formula & space group & system & theory & remark & volume [Å³/atom] & observed \\
\hline
AlB₂N₂P & P3m1 & at 6 GPa & r2SCAN & - & 9.2 & - \\
Sc₃AgZn₂ & P-3m1 & - & PET-OMat-S (machine-learned potential) & - & 19.4 & - \\
Mg₂SnGeO₆ & C2/m & - & MACE-MPA-0 (machine-learned potential) & - & 10.4 & - \\
YScSi & I4/mmm & - & PET-OMat-S (machine-learned potential) & - & 22.8 & - \\
TaMoW4 & C2/m & - & PBEsol & - & 15.9 & - \\
Ce₂Ru₂Al₂C & C2/m & -0.5% uniaxial strain along [100] & PBEsol & - & 18.2 & - \\
In₂S (diindium sulfide) & P6₃/mmc & - & r2SCAN & - & 25.9 & - \\
K₂GeBr₆ & I4/m & - & PBEsol & - & 30.1 & - \\
Cd₅HgS₃Te₃ & Cm & - & MACE-MPA-0 (machine-learned potential) & - & 31.2 & - \\
Ta2NbW5 & Fmm2 & - & PBEsol & - & 16.3 & - \\
BaAg₂SnSe₃Te & P1 & - & LDA & - & 27.4 & - \\
EuHg & Pm-3m & - & PET-OMat-S (machine-learned potential) & - & 29.6 & volume = 29.21 Å³/atom (diffraction) \\
Hg2Zn3Se5 & R3m & - & r2SCAN & - & 25.4 & - \\
InAl3AsSb3 & P3m1 & - & r2SCAN & - & 29.2 & - \\
Cu₂ZnGeS₄ (CZGeS) & Ama2 & - & MACE-MPA-0 (machine-learned potential) & - & 19.1 & - \\
TaWMo₂Se₈ & P-6m2 & +1.5% biaxial strain in the (0001) plane & GFN1-xTB (tight binding) & doubtful: it relaxed to a cell whose proportions differ from the given one's by over 8% & 19.9 & - \\
MnFeCo₆ & Pmmm & - & PBEsol & doubtful & 10.4 & - \\
In6Al2Sb3As5 & R3m & at 1 GPa & PBEsol & - & 28.7 & - \\
Ge₅S₂SeTe₂ & I4mm & - & LAK & - & 26.1 & - \\
tetragonal gadolinium orthoniobate & - & - & PET-OMat-S (machine-learned potential) & - & 13.2 & - \\
Hf₃NiRh₂ & P4/mmm & - & optB86b-vdW & - & 16.6 & - \\
fcc argon & Fm-3m & at 1.5 GPa & HSE06+D3 & - & 32.4 & - \\
TaTi3C2Si2 & Pmm2 & at 3 GPa & r2SCAN & - & 13.6 & - \\
Al₂Te₂S₃ & C2/m & - & r2SCAN+rVV10 & - & 25.9 & - \\
ordered GaTe₀.₅S₀.₅ & R3m & -1% uniaxial strain along [1-100] & r2SCAN+D3(BJ) & - & 25.7 & - \\
LuWO₄ & Cmmm & - & r2SCAN & - & 12.5 & - \\
ScIn₂SiS₂ & C2/c & - & BEEF-vdW & - & 23.1 & - \\
body-centered cubic metallic silver & - & at 10 GPa & LDA & - & 15.1 & Ag (Fm-3m) at ambient pressure: volume = 17.06 Å³/atom (diffraction) \\
ordered Zr₂Te₂.₅S₀.₅ & C2/m & - & r2SCAN & - & 26.8 & - \\
InGa₄PSb₄ & I-4 & - & SCAN+rVV10 & - & 27.5 & - \\
Ca₄AgO₅ & I4/m & - & PBEsol & - & 13.3 & - \\
Mn₇Ni & Im-3m & - & PBEsol & - & 10.5 & - \\